Simulation summary

Experiment gives TlNO3 (Pnma) a volume of 15.61 Å³/atom (300 K, diffraction). Within r²SCAN, thallium(I) nitrate-III is found to have an atomic volume of 15.1 Å3/atom.
Within HSE, ordered In1.5Al0.5O3 in #148 is found to have a calculated band gap Eg of 3.34 eV.
In experiments on CaWO4 (scheelite, I41/a), the size of the birefringence is 0.016 (at 589 nm, natural). In experiments on CaWO4 (tetragonal, I41/a), the refractive index is 1.9263 (at 589 nm, 302 K). Within r²SCAN0, of the electrons alone, at long wavelengths, CaWO4 (calcium tungstate) in #141 is found to have an optical anisotropy Δn of 0.060 and a real part of the refractive index of 1.707.
Within r²SCAN, from the optical spectrum, CsCu2Se2 in I4/mmm is found to have a Drude plasma frequency of 2.48 eV.